DFT results

According to r2SCAN+rVV10, rutile TiO2 [P42/mnm] has a computed Eg^dir of 2.180 eV. In the lab, it shows a smallest direct gap of 3.2 eV (rutile).

At the HSE06@PBE level, the (0001) face of alpha-quartz silicon dioxide [P3_121, No. 152] (7.3 Å slab) shows a computed Eg^dir of 5.558 eV. As measured, bulk SiO2 (P42/mnm) has an optical gap of 8.75 eV (single crystal, 290 K, optical absorption threshold).

According to HSE06@PBE, the (010) face of AlB3N2P2 [Cm, No. 8] (4.6 Å slab) has a computed Eg^dir of 1.407 eV.

According to HSEsol, the (001) face of germanium (7.2 Å layer with hydrogen surface passivation) has a computed Eg^dir of 2.131 eV.

According to DFT (LDA), a 2D form of gallium(II) telluride [R3m, No. 160] (layer count 3) has a computed Eg^dir of 0.873 eV. In the lab, GaTe (P63/mmc) shows a smallest direct gap of 1.45 eV (film, optical transmission).

At the DFT-PBEsol level, ordered AlAs0.5Sb0.5 [R3m, No. 160] shows a computed Eg^dir of 0.412 eV.

At the HSE06@PBE level, a (110) film of CdTe (about 12 Å thick, with Se for the outermost Te) shows a computed Eg^dir of 1.574 eV.

According to HSE06@PBE, a 2D form of SnSSe [Cm, No. 8] (1-layer slab) has a computed Eg^dir of 1.619 eV.

At the DFT-PBE level, InGaSSe [R3m, No. 160] shows a computed Eg^dir of 0.775 eV.

According to DFT-PBE, Ga2Al2C3 [R-3m, No. 166] has a computed Eg^dir of 1.888 eV.

At the DFT (LDA) level, the (110) face of zincblende mercuric selenide (4.3 Å slab) shows a computed Eg^dir of 1.188 eV. In experiments on bulk HgSe (F-43m), the band gap is 0.0 eV (zero-gap material).

At the DFT-PBEsol level, the (110) face of zincblende Si0.5Ge0.5 (3.9 Å layer with hydrogen surface passivation) shows a computed Eg^dir of 2.085 eV.

At the DFT-PBE level, the (010) surface of InGaAlAs3 [Cm] (8.3 Å film) shows a computed Eg^dir of 1.222 eV.

According to HSEsol, the (100) face of ordered Si0.5Ge0.5O2 [P2_1, No. 4] (4.4 Å slab) has a computed Eg^dir of 6.047 eV.

According to DFT (LDA), the (11-20) face of InGaAl2N4 [P3m1, No. 156] (8.1 Å slab) has a computed Eg^dir of 1.250 eV.

According to DFT-HSE06, the (11-20) face of InGaPAs [R3m, No. 160] (6.1 Å slab) has a computed Eg^dir of 1.172 eV.

At the PBE0@PBE level, Ga3Te2Se [Cm, No. 8] shows a computed Eg^dir of 1.898 eV. Experiment gives Ga3Te2Se (alloy, C2/m) a band gap of 1.78 eV (nanostructure, room-temperature photoluminescence).

According to HSE06@PBE, the (10-10) face of potassium hexafluoroplatinate(IV) [P-3m1, No. 164] (5.1 Å slab) has a computed Eg^dir of 4.568 eV.

At the DFT-PBEsol level, the (100) face of thorium oxyselenide [P4/nmm, No. 129] (10.0 Å slab) shows a computed Eg^dir of 1.292 eV. Measurements on bulk ThOSe (P4/nmm) find a band gap of 1.65 eV (single crystal, single-crystal optical absorption).

According to HSE06@PBE, HfSSe [P3m1, No. 156] has a computed Eg^dir of 2.532 eV.

At the optB88-vdW level, LiNH2O3 [P2_1/c, No. 14] shows a computed Eg^dir of 2.908 eV.

At the DFT-HSE06 level, the (110) face of CuTlSe2 [I-42d, No. 122] (8.3 Å slab) shows a computed Eg^dir of 0.732 eV.

According to DFT-HSE06, the (11-20) face of In2Ga2P3As [R3m, No. 160] (6.1 Å slab) has a computed Eg^dir of 1.342 eV.

At the PBE0@PBE level, α-GeTe [R3m] shows a computed Eg^dir of 1.212 eV.

According to DFT-HSE06, ordered PbS0.25Se0.75 [P4/mmm, No. 123] has a computed Eg^dir of 0.651 eV.

At the PBE0@PBE level, the (11-20) face of lanthanum lutetium oxide [P3m1, No. 156] (7.5 Å slab) shows a computed Eg^dir of 5.374 eV. Experiment gives LaLuO3 (Pnma) an optical gap of 5.6 eV (at an unstated temperature, on a single crystal).

According to DFT-HSE06, the (10-10) face of indium(III) nitride (9.2 Å slab) has a computed Eg^dir of 1.027 eV. Measurements on bulk InN (P63mc) find a band gap of 0.67 eV.

According to HSE06@PBE, the (010) face of ordered Sn0.5Si0.5O2 [P2_1/c, No. 14] (4.6 Å slab) has a computed Eg^dir of 3.749 eV.

At the SCAN level, the (100) face of RbNaLi2O2 [Pmn2_1, No. 31] (5.2 Å slab) shows a computed Eg^dir of 1.699 eV.

According to HSE03, the (11-20) surface of ScCuTe2 [P3m1] (8.5 Å film) has a computed Eg^dir of 1.685 eV.

At the DFT-HSE06 level, PbSnS2 [R-3m, No. 166] shows a computed Eg^dir of 0.376 eV.

At the HSE06@PBE level, the (10-10) face of hexagonal zinc telluride [P6_3mc, No. 186] (11.1 Å slab) shows a computed Eg^dir of 2.561 eV. As measured, ZnTe (P63mc) has a band gap of 2.3 eV (nanostructure, micro-photoluminescence of single nanowires at room temperature).